DFT results

formula & symmetry & method & result & experimental value \\
\hline
TaW2MoB4 & Pmm2 & r²SCAN & modulus of rigidity (G) 210 GPa; Young's modulus E 521 GPa; ν 0.24; theoretical density 13.5 g cm⁻³; K 335 GPa; universal elastic anisotropy (A$_{U}$) 0.16 & - \\
monoclinic Tl$_{3}$Pu$_{2}$HfS$_{6}$ & C2/m & r2SCAN+rVV10 & on-site magnetic moment m_Pu 4.93 μ_B; on-site magnetic moment m_Hf 0.09 μ_B & - \\
tetragonal Ti$_{2}$TaRh & P4/mmm & r²SCAN & Fermi-level DOS including spin-orbit effects 0.87 per eV per atom; spin-orbit-corrected cohesive energy E$_{coh}$ 5.98 eV atom⁻¹ & - \\
PbZnNiO4 & Imma & r2SCAN+U shifted to the HSE06 gap & index of refraction along a at a wavelength of 589 nm 2.27; refractive index n along [010] at λ = 589 nm 2.27; refractive index along the c axis at 589 nm 2.35 & - \\
monoclinic ZnMn$_{2}$(PO$_{4}$)$_{2}$·H$_{2}$O & P2$_{1}$/c & r2SCAN+U & net magnetization 0.00 μB per atom & - \\
monoclinic Rb$_{2}$TcI$_{4}$Br$_{2}$ & C2/m & r2SCAN+rVV10 shifted to the HSE06 gap & refractive index for 589 nm light polarised at an angle of 11° to the a-axis 2.41; refractive index n along [010] at λ = 589 nm 2.71; refractive index at 54° from [001] at a wavelength of 589 nm 2.78 & - \\
tetragonal Ca$_{4}$Rh$_{2}$Ag & I4/mmm & r²SCAN & calculated energy band gap 0.00 eV & - \\
rhombohedral NaBa$_{3}$TaO$_{6}$ & R$\bar{3}$c & r²SCAN & splitting of the top two valence bands 0.00 eV & - \\
orthorhombic K$_{7}$ZrP$_{4}$ & Pmn2$_{1}$ & r2SCAN+rVV10 & DOS at the Fermi level 0.79 per eV per atom & - \\
orthorhombic Sr$_{2}$Ca$_{5}$Al$_{2}$ & Cmce & r²SCAN & atomic volume 40.5 Å^3/atom & - \\
tetragonal La$_{2}$Ru$_{3}$PtGe$_{4}$ & P$\bar{4}$m2 & r²SCAN & minimum Ru–Ge interatomic distance 2.43 Å; minimum Pt–Ge interatomic distance 2.50 Å; minimum La–Ru interatomic distance 3.30 Å & - \\
tetragonal Ba$_{2}$Ag$_{5}$Ge$_{3}$ & P$\bar{4}$m2 & r²SCAN & hyperbolic spectral bandwidth Δ(ħω) 0.00 eV; mean imaginary dielectric constant ε₂ due to interband transitions at wavelengths of 800 to 2500 nm 32 & - \\
CaPt2GaSi & P4/nmm & r²SCAN & bulk modulus B 126 GPa & - \\
rhombohedral LiTaF$_{6}$ & R$\bar{3}$ & r²SCAN & minimum Ta–F interatomic distance 1.91 Å; minimum Li–F interatomic distance 2.01 Å & - \\
tetragonal K$_{2}$TiCl$_{4}$F & P4/mmm & r2SCAN+U+rVV10 & VB1–VB2 splitting in the spin channel of the VBM 1.55 eV & - \\
orthorhombic Mg$_{8}$Zn$_{2}$In & Immm & r²SCAN & optical reflectivity R at 450 nm 83 %; optical reflectivity R at 550 nm 82 %; optical reflectivity R at 633 nm 81 %; optical reflectivity R at 650 nm 81 % & - \\
CsCoNpS3 & Cmcm & r2SCAN+rVV10 & average partial charge on cesium by Bader partitioning 0.81 e; average partial charge on cobalt by Bader partitioning 0.66 e; average partial charge on neptunium by Bader partitioning 1.94 e; average partial charge on sulfur by Bader partitioning -1.14 e & - \\
monoclinic CuBF$_{4}$ & P2$_{1}$/c & r²SCAN & average partial charge on copper by Bader partitioning 0.82 e; average partial charge on boron by Bader partitioning 2.52 e; average partial charge on fluorine by Bader partitioning -0.83 e & - \\
tetragonal NH$_{4}$CsI$_{2}$ & I4$_{1}$/amd & r2SCAN + spin-orbit coupling & SOC-induced valence-band spin splitting 0.00 meV; k-linear spin-splitting coefficient of the valence band 0.00 eV Å; conduction-band spin splitting Δ$_{c}$ 0.00 meV; conduction-band spin-splitting coefficient α 0.00 eV Å & - \\
tetragonal BaInAlTe$_{4}$ & P4/nbm & r2SCAN+rVV10 shifted to the HSE06 gap & ordinary-ray index of refraction at a wavelength of 589 nm 2.87; refractive index along the c axis at 589 nm 3.25 & - \\
hexagonal AgF & P6$_{3}$/mcm & HSE06 & calculated smallest direct gap 2.07 eV; calculated band gap with SOC 1.64 eV & AgF (Fm-3m): smallest direct gap 4.63 eV (single crystal, direct transition at zone centre), band gap 2.8 eV (4.8 K) \\
orthorhombic BiCu$_{2}$S$_{3}$ & Fdd2 & HSE06 & calculated energy band gap 0.00 eV & - \\
orthorhombic La$_{3}$ZnN & Pnma & r2SCAN+rVV10 & abs. cross section per particle volume (small sphere in water, 400–700 nm) 24 μm²/μm³; abs. cross section per particle volume (small sphere in water, 700–1350 nm) 5.7 μm²/μm³ & - \\
orthorhombic Zr$_{3}$NiPt$_{2}$Ga$_{2}$Al & Amm2 & r²SCAN & modulus of rigidity (G) 78.5 GPa; Young's modulus E 203 GPa; ν 0.29; theoretical density 9.65 g cm⁻³; K 163 GPa; universal elastic anisotropy (A$_{U}$) 0.37 & - \\